delafossite CuFeO<sub>2</sub> (R-3m, no. 166) | r2SCAN+U+rVV10 | mean atomic volume: 11.3 A^3/atom [expt.: volume = 11.41 Å³/atom (diffraction)]
Ca7LaF16 (Fm-3m) | PBE0 | mean atomic volume: 14.1 A^3/atom